formula; symmetry; case; method; remark; result; lab value
NaH; Fm-3m; (001) surface, 7.2 Å film; HSE06@PBE; -; CBM depth below vacuum 0.81 eV; -
rhombohedral Zr2CN (11-20); R-3m; 6.5 Å film; r²SCAN; -; DOS near EF (about ±0.2 eV) 0.492 states/eV per atom; -
wurtzite CdS; P63mc; Bi substitutional on S, 1 in 18; AM05; -; "net spin magnetic moment per cell 0.914 Bohr magnetons; largest local magnetic moment (spin contribution) 0.171 Bohr magnetons"; -
orthorhombic WMo3; Immm; -; r²SCAN; -; "DOS near EF (about ±0.2 eV) 0.509 states/eV per atom; average Fermi velocity 7.749 10⁵ m/s"; -
trigonal Ga2TeSe; P3m1; -; LDA; doubtful: the gap is so narrow that the bands may be inverted; electron effective mass m* 0.09 m_e; -
beta-InSe; -; sheet, 1 layer; revPBE+D3; -; calculated lowest direct bandgap 1.786 eV; bulk InSe (P63/mmc): band gap = 1.34 eV (12 K, photoluminescence)
Al2AsP; P-4m2; -; GGA-PBEsol; -; "density 3.069 g/cm3; average nearest-neighbor distance 2.399 Å; mean P–neighbor distance (4 nearest neighbors) 2.384 Å; mean As–neighbor distance (4 nearest neighbors) 2.441 Å"; -
CoCu; P-6m2; (11-20) surface, 7.4 Å film; GGA-PBEsol; -; electron work function 4.54 eV; -
tetragonal Au4NI (100); I-4m2; 7.2 Å film; r²SCAN; -; γ_surf -0.11 J m⁻²; -
ilmenite-type LiNbO3 (0001); R-3; 4.7 Å film; GGA-PBEsol; -; γ_surf 0.29 J m⁻²; -
trigonal MgCdZnTe3 (11-20); P3m1; 9.1 Å film; GGA-PBE; -; γ_surf 0.22 J m⁻²; -
rhombohedral ZnSiN2; R3m; -; GGA-PBE; -; "a 3.086 Å; lattice parameter c 15.69 Å"; -
monoclinic YSc4Al2N7; Cm; -; GGA-PBEsol; -; "a 10.41 Å; lattice constant b 3.151 Å; lattice parameter c 9.374 Å; density 4.566 g/cm3; average nearest-neighbor distance 2.119 Å; cell angle beta (conventional cell) 95.27 degrees"; -
MoReS4; C2/m; sheet, 2 layers; r2SCAN+rVV10; -; electron work function 4.53 eV; -
monoclinic SnGeBi4S8; C2/m; sheet, 1 layer; rVV10; -; "average nearest-neighbor distance 2.776 Å; geometric thickness (center to center of the outermost atoms) 10.04 Å; a 4.057 Å; lattice constant b 7.044 Å"; -
tetragonal BaSrZr2O6; I-42m; -; SevenNet-l3i5 (machine-learned potential); -; ΔEf -3.23 eV/atom; -
monoclinic GeSiO4 (001); P21/c; 4.7 Å film; GGA-PBE; -; E_vac − E_VBM 8.16 eV; -
orthorhombic WP2 (100); -; 9.5 Å film; r²SCAN; doubtful: it includes the strain energy of another functional's geometry; γ_surf 2.59 J m⁻²; -
tetrataenite (NiFe); -; -; EAM (force field); -; V/N 10.3 Å³ per atom; volume = 11.49 Å³/atom (diffraction)
hexagonal Mn2SbBi; P-6m2; -; GGA-PBE; -; V/N 21.8 Å³ per atom; -
tetragonal Li2GaPTe (110); P4/mmm; 10.1 Å film; PET-OMAD-S (machine-learned potential); -; γ_surf 0.33 J m⁻²; -
orthorhombic NiGe; Pnma; -; LDA; -; DOS near EF (about ±0.2 eV) 0.331 states/eV per atom; -
La2Sc8AlInN12; C2/m; -; MACE-MPA-0 (machine-learned potential); -; "Voigt–Reuss–Hill shear modulus 99.37 GPa; polycrystalline Young's modulus (Hill) 248.7 GPa; highest zone-center phonon frequency of the computed cell 600.4 cm-1; ν_VRH 0.251; aggregate compressional wave velocity VP 7.569 km/s; shear sound speed (polycrystalline) 4.364 km/s"; -
RbTlGa2Se2Te2; F222; -; MACE-MPA-0 (machine-learned potential); -; V/N 32.2 Å³ per atom; -
tetragonal Cd (110); I4/mmm; 13.6 Å film; PET-OMat-S (machine-learned potential); -; γ_surf 0.26 J m⁻²; Cd (phase not stated): mean surface energy = 0.675 J/m² (563 to 573 K)
monoclinic Na3MnCPO7; P21/m; -; optB86b-vdW; doubtful; hole conductivity effective mass (directional harmonic mean) 2.011 m_e; -
cubic BAs; F-43m; (110) surface, 10.1 Å film; GGA-PBEsol; -; CBM depth below vacuum 4.85 eV; -
zinc-blende SiGe; F-43m; neutral H interstitial, 32-atom cell, Si-rich; r²SCAN; doubtful: it includes the strain energy of another functional's geometry; formation energy E_f 1.68 eV; -
MgTe; P63mc; (10-10) surface, 11.8 Å film; PBE+D3; doubtful: it includes the strain energy of another functional's geometry; γ_surf 0.55 J m⁻²; -
vulcanite (CuTe); Pmmn; neutral Cu vacancy, 32-atom cell; PBE+D3(BJ); -; DOS near EF (about ±0.4 eV) 0.402 states/eV per atom; -
CO2; P3221; (0001) surface, 7.7 Å film; GGA-PBEsol; -; "average nearest-neighbor distance 1.334 Å; slab thickness d between the centres of the outermost atoms 7.611 Å; shortest interatomic distance 1.189 Å"; -
C40 WSi2; -; vanadium substitutional on W, 1 in 9; r2SCAN+rVV10; doubtful; substitutional energy -0.95 eV; -